DFT results

With LDA, we obtain for Ge3I2S2 in C2/m (remark: doubtful: it includes the strain energy of another functional's geometry) an enthalpy of formation of -0.45 eV/atom.

Calculations on Zr substituting for Hf in Hf2GaN in R-3m (1 in 14) with optB88-vdW (remark: doubtful: it includes the strain energy of another functional's geometry) yield a substitution energy E_sub of -0.06 eV.

With MS-B86bl, we obtain for a neutral vacant gold site (site 3 of 3) in AlAu2Pd3 in C2/m (36-atom cell) an electronic DOS in a window of about ±0.4 eV centered on the Fermi energy of 0.317 states/eV per atom.

With AM05, we obtain for Al2CuRh3 in P4/mmm an electronic DOS in a window of about ±0.4 eV centered on the Fermi energy of 0.606 states/eV per atom.

With r2SCAN, we obtain for the (010) surface of Hg3SSe2 in Cc (19.3 Å film) an ionization energy of 5.53 eV.

With PBEsol, we obtain for an Ir8Mg(110) slab in I4/mmm (11.5 Å film) a work function φ of 5.53 eV.

Calculations on a S3SbY(010) slab in P21/m (10.1 Å film) with HSE06 yield an ionization energy of 5.39 eV.

Calculations on HfTa4Sb4 in I4/m with PET-MAD-S 1.6 (machine-learned potential) yield a Hill-averaged shear modulus GH of 60.11 GPa, an E_Hill of 154.1 GPa, a c11 of 175.0 GPa, a c12 of 101.4 GPa, a c13 of 80.24 GPa and a c33 of 186.8 GPa.

With HISS, we obtain for a magnesium zirconate(10-11) slab in R-3 (8.8 Å film) a calculated direct gap Eg,dir of 6.389 eV.

With HISS, we obtain for an AsGeW(010) slab in C2/m (4.9 Å film) a calculated band-gap energy of 0.00 eV.

Calculations on tin substituting for aluminum in Heusler AlCo2Ti (1 in 8) with PBEsol+DMFT yield a highest long-lived on-site d-electron moment in the paramagnetic (PM) phase of 0.430 μB and an instantaneous d-shell moment (maximum over sites) of 1.583 μB.

With LDA (VWN), we obtain for a nanosheet of germanium selenide in R-3m (4 layers) a calculated band-gap energy of 0.31 eV. In the lab, GeSe (Pnma) shows a band gap of 1.26 eV (nanostructure, 4 layers, diffuse reflectance).